Calculated properties

PBEsol run on Co2Ir in #164 (remark: not the ground state) finished: lattice constant a = 2.596 Å, c-axis lattice parameter = 6.134 Å, ρ_calc = 14.39 g/cm3, average nearest-neighbor distance = 2.474 Å, shortest Ir–neighbor distance in the first coordination shell = 2.596 Å, longest Ir–neighbour distance in the first coordination sphere = 2.597 Å
PBE run on In2CuLiSe4 in #82, ε_biax = -3.6% in the (001) plane, all other strains zero finished: calculated minimum vertical band gap = 0.505 eV [expt.: unstrained In2CuLiSe4 (alloy, I-42d): band gap = 1.5 eV]
PET-OMat-S (machine-learned potential) run on Al3In2P5 in #160 finished: E_form = -0.44 eV/atom
PBE run on Na4NBr in #187 (remark: doubtful) finished: c-axis lattice parameter = 7.887 Å